Simulation summary

[TM] WZrHf2N4 (space group No. 25): volume = 11.2 Å³ per atom
[CHGNet 0.3.0 (machine-learned potential)] TaFeSrBaO6 (space group No. 216) (remark: not the ground state): volume = 13.4 Å³ per atom
[r²SCAN] Al5N4Sb (space group No. 160): volume = 13.5 Å³ per atom
[PBEsol] HgCd2MgS4 (space group No. 6), under uniaxial strain of +1.2% in the [001] direction: volume = 24.4 Å³ per atom
[r²SCAN] InScTi2Ag2 (space group I4mm): volume = 18.9 Å³ per atom
[WC] InCdMoF6 (space group No. 149): volume = 17.9 Å³ per atom
[PBEsol] Ni4N (space group No. 221), biaxially strained by -1.2% in the (001) plane: volume = 9.8 Å³ per atom
[TM] Nb2PbBaN2O4 (space group No. 107): volume = 14.2 Å³ per atom
[SevenNet-l3i5 (machine-learned potential)] AgCsTe (space group No. 194): volume = 38.7 Å³ per atom
[PBEsol] Ga4AsP3 (space group No. 121): volume = 20.7 Å³ per atom
[PBEsol] SnLiF3 (space group No. 160) (remark: doubtful: two programs disagree under PBEsol): volume = 13.0 Å³ per atom
[r²SCAN] In2HgTe2Se2 (space group No. 3): volume = 32.9 Å³ per atom
[SevenNet-l3i5 (machine-learned potential)] InRu2Y3 (space group No. 123), biaxially strained by -1% in the (110) plane: volume = 22.4 Å³ per atom
[PBEsol] AlIn2P3 (space group No. 8): volume = 20.2 Å³ per atom
[WC] Cs2Li4AsSb (space group Pmm2): volume = 28.8 Å³ per atom
[r²SCAN] MgIrCuAl (space group F-43m): volume = 13.9 Å³ per atom
[SevenNet-0 (machine-learned potential)] VB (space group Pnma): volume = 9.2 Å³ per atom; vs lab value: VB (Cmcm): volume = 9.16 Å³/atom (295 K, diffraction)
[r²SCAN] SnSr3Li4SiN6 (space group No. 8): volume = 13.4 Å³ per atom
[PBEsol+D3] Ga4MgSr (space group No. 191): volume = 20.6 Å³ per atom
[r²SCAN] PdPtBa4 (space group No. 12): volume = 46.4 Å³ per atom
[MACE-MPA-0 (machine-learned potential)] AuPt2Hf (space group No. 123): volume = 16.8 Å³ per atom
[r²SCAN] SrReF6 (space group R-3): volume = 20.5 Å³ per atom
[EAM (force field)] 4H-Au (space group No. 194), initially P63/mmc: volume = 16.8 Å³ per atom; vs lab value: Au (Fm-3m): volume = 16.88 Å³/atom (293 K, diffraction)
[EAM (force field)] MgZrCo4 (space group F-43m): volume = 14.1 Å³ per atom
[LDA] La2Y2PSbBi2 (space group No. 10): volume = 29.5 Å³ per atom
[WC] Ag2LaZn (space group No. 166): volume = 22.0 Å³ per atom
[PET-OMat-S (machine-learned potential)] Sn3Rh5 (space group No. 65): volume = 16.4 Å³ per atom
[PBEsol] Ni2TiZrGe4 (space group No. 99): volume = 15.0 Å³ per atom
[HSE06] RbGaTe2 (space group I4/mcm): volume = 35.2 Å³ per atom
[WC] Ca3Hf3Sb2P4 (space group P-1): volume = 22.3 Å³ per atom
[rVV10] GePTe3 (space group R-3): volume = 30.9 Å³ per atom
[MACE-MPA-0 (machine-learned potential)] Au2Pd3Y (space group No. 65): volume = 19.1 Å³ per atom